With r2SCAN, we obtain for Mn₆Co₅Ga in P3m1, #156 a computed E_gap of 0.00 eV.
Calculations on gadolinium ditelluride in P4/nmm, #129 with r2SCAN yield a rigidity modulus of 28 GPa and a Young's modulus of 72 GPa.
Calculations on the (110) surface of Pd5P in C2/m with r2SCAN yield a surface energy γ of 1.32 J/m2.
With r2SCAN, we obtain for Sc₆MnSb₂ in P6̄2m, #189 a net magnetization of 0.14 μB/atom.
Calculations on U₂AsN₂ in P3̄m1, #164 with r2SCAN yield a volume of 17.4 Å³ per atom.
With r2SCAN+rVV10, we obtain for Sb₁₆Se₂₁S₃ in P1̄, #2 a ΔHf of -0.29 eV atom⁻¹.
With r2SCAN, we obtain for a (010)-oriented HfVO₄ surface in P2/c, #13 a surface energy γ of 0.99 J/m2.
Calculations on a (110)-oriented Sc₂OsAu surface in Fm3̄m, #225 with r2SCAN yield a surface energy γ of 1.56 J/m2.
Calculations on ZrVO₄ in P2/c, #13 with spin-polarised G₀W₀@HSE06 yield an energy of the lowest unoccupied d state relative to the CBM (G0W0 on HSE06) of 0.00 eV.
Calculations on a (211)-oriented gold surface in Fm3̄m, #225 with r2SCAN yield a WF of 5.08 eV. As measured, Au (Fm-3m) has a work function of 5.3 eV.
With r2SCAN, we obtain for V₅SiC₂ in Cmcm, #63 a net magnetization of 0.00 μB/atom.
Calculations on copper metavanadate in P1̄, #2 with HSE06 yield a computed Eg (direct) of 3.79 eV, a ρ of 3.67 g cm⁻³ and a formation energy ΔEcp relative to the most competing phases of 2 meV atom⁻¹.
With r2SCAN+U, we obtain for Er₂Cu(SeO₄)₂(TeO₃)₂ in P1̄, #2 (remark: 4f moments left out) a maximum local magnetic moment of 0.73 Bohr magnetons, a μ_0M_s of 0.00 T and an E(lowest non-FM order) − E(FM) of -1 meV per magnetic atom.
Calculations on Ca3MgTe4 in Cmmm with r2SCAN yield a computed E_gap of 2.07 eV.
Calculations on Bi₁₂TiO₂₀ in I23, #197 with r2SCAN yield a volume of 16.2 Å³ per atom. In the lab, it shows a volume of 16.09 Å³/atom (293 K, diffraction).
Calculations on a (12̄1)-oriented Fe₁₃Ge₂ surface in P1̄, #2 with PBEsol yield a WF of 4.91 eV.
With r2SCAN+U, we obtain for MgVO₃ in Cmcm, #63 (remark: the magnetic order is undecided) a maximum local magnetic moment of 0.72 Bohr magnetons, a μ_0M_s of 0.00 T and an E(lowest non-FM order) − E(FM) of 0.0 meV per magnetic atom.
With r2SCAN+U, we obtain for a (22̄1)-oriented ZnNi₉O₁₀ surface in P1̄, #2 a VBM depth below vacuum of 5.15 eV.
Calculations on pyrochlore Lu₂Mn₂O₇ with a test of r2SCAN's magnetic order (no splitting calculated) (remark: not an altermagnet) yield a mean AM spin splitting at the HSE06 level of 0.000 eV.
With PBEsol+DMFT at 600 K with a fixed double counting, we obtain for Mn₂TiGa in P4/mmm, #123 a share of the density of states projected onto magnetic ions at the poorer gap edge in dynamical mean-field theory (0 if there is no gap or a wide band sets it) of 0.00 % and a site-averaged persistent magnetic moment μ_Mn in DMFT of 1.73 Bohr magnetons.
Calculations on a (0001)-oriented Ti₂AlB₆ surface in P6/mmm, #191 with r2SCAN yield a WF of 4.73 eV.
Calculations on Ge₃Te₄ in R3̄m, #166 with r2SCAN+D4 yield an E_exfol of 18.8 meV Å⁻² and an exfoliation energy per unit area without the van der Waals term of 7.3 meV Å⁻².
Calculations on a (102)-oriented Nb₄CoSi surface in P4/mcc, #124 (nonmagnetic calculation) with PBEsol yield a WF of 3.93 eV.
Calculations on La₃NiAlS₇ in P6₃, #173 with r2SCAN yield a maximum local magnetic moment of 1.39 Bohr magnetons, a μ_0M_s of 0.00 T and an E(lowest non-FM order) − E(FM) of -31 meV per magnetic atom.
With r2SCAN, we obtain for Li₅AlH₈ in Cmmm, #65 a bulk elastic modulus of 30 GPa.
With AFQMC on cohesion (with the RPA's size correction), we obtain for ScAl(BO₃)₂ in R3̄, #148 an atomisation energy per atom calculated with AFQMC of 6.78 eV atom⁻¹ and a relative correlation contribution to the cohesive energy of 28 %.
With r2SCAN, we obtain for TiVC in I4̄2d, #122 a bulk elastic modulus of 219 GPa.
Calculations on a (112)-oriented AgCdGaTe₃ surface in Cm, #8 with r2SCAN+rVV10 yield a surface energy γ of 0.39 J/m2.
Calculations on FeCo₄Al in C2/m, #12 with r2SCAN yield a maximum local magnetic moment of 2.99 Bohr magnetons, a μ_0M_s of 1.64 T, a magnitude of the spin polarization at the Fermi level of 60 % and an E(lowest non-FM order) − E(FM) of 58.6 meV per magnetic atom.
Calculations on Mg₂Pt₃Sn₂ in P4̄m2, #115 with the RPA on formation and cohesion (on r2SCAN's orbitals) yield a RPA atomization energy per atom of 4.39 eV atom⁻¹.
With r2SCAN, we obtain for MnCo4Al3 in Pmmm a volume of 11.5 Å³ per atom.
Calculations on Rb₃SbSe₃ in P2₁3, #198 with r2SCAN yield a ΔHf of -1.13 eV atom⁻¹.